When triclinic Fe₉O₁₀ (No. 2) is calculated with r²SCAN+U, the volume is 10.6 Å³/atom. When NiBe4Al (F-43m) is calculated with DFT (r2SCAN), the volume is 9.0 Å³/atom. We ran DFT (r2SCAN) on TaRhSn (F-43m) and found that its volume is 19.4 Å³/atom. We ran r²SCANh on orthorhombic BiInO₄ (No. 65) and found that its volume is 13.2 Å³/atom. When tetragonal CaRhGa₆ (No. 123) is calculated with DFT (r2SCAN), the volume is 18.5 Å³/atom. We ran DFT (r2SCAN) on cubic V₃Zn (No. 223) and found that its volume is 13.8 Å³/atom. We ran DFT (r2SCAN) on hexagonal YAl₃Ge₃ (No. 194) and found that its volume is 21.8 Å³/atom. We ran DFT (r2SCAN) on M'-YTaO₄ (No. 13) and found that its volume is 12.3 Å³/atom. When it is measured, the volume is 12.21 Å³/atom (diffraction).